Computed values

We ran r²SCAN on orthorhombic Sc-Co-Pt-Ag compound Sc$_2$CoPt$_3$Ag$_2$ (space group No. 69) and found that its mean atomic volume is 15.9 Å³/atom. We ran r²SCAN on Ca2Mg2AsSe2Cl (space group Imm2) and found that its mean atomic volume is 23.6 Å³/atom. We ran LDA on trigonal SnGe$_4$C (space group No. 156) and found that its mean atomic volume is 20.7 Å³/atom. We ran optPBE-vdW on NiSi2 (space group Fm-3m) (+1.5% biaxial strain in the (110) plane) and found that its mean atomic volume is 13.9 Å³/atom. As measured, unstrained NiSi2 (Fm-3m) has a volume of 13.17 Å³/atom (diffraction). When Sr8CoIrAu2 (space group I4/mmm) is calculated with BLYP, the mean atomic volume is 35.4 Å³/atom. When chalcopyrite zinc tin nitride (under an applied pressure of 2.5 GPa) is calculated with r2SCAN+D3(BJ)-ATM, the mean atomic volume is 13.2 Å³/atom. When trigonal CsGaPH (space group No. 156) is calculated with r2SCAN+D4, the mean atomic volume is 22.8 Å³/atom. We ran PET-OMAD-S (machine-learned potential) on monoclinic niobium tungsten titanium carbide (NbWTiC$_3$) (space group No. 8) and found that its mean atomic volume is 10.7 Å³/atom. We ran MACE-MPA-0+D3(BJ) (machine-learned potential) on quartz-type germanium dioxide (-0.8% axial strain in the [1$\bar{1}$00] direction) and found that its mean atomic volume is 13.7 Å³/atom. In experiments on unstrained GeO2 (P3121), the volume is 13.54 Å³/atom (298 K, diffraction). When tetragonal strontium platinum hydride (Sr$_2$PtH$_4$) (space group No. 139) is calculated with LDA+SOC, the mean atomic volume is 13.5 Å³/atom. When AgCuAl2Se4 (space group I-42m) is calculated with r²SCAN, the mean atomic volume is 23.0 Å³/atom. We ran GFN1-xTB (tight binding) on Bi3AlSe6 (space group R3m) and found that its mean atomic volume is 24.5 Å³/atom.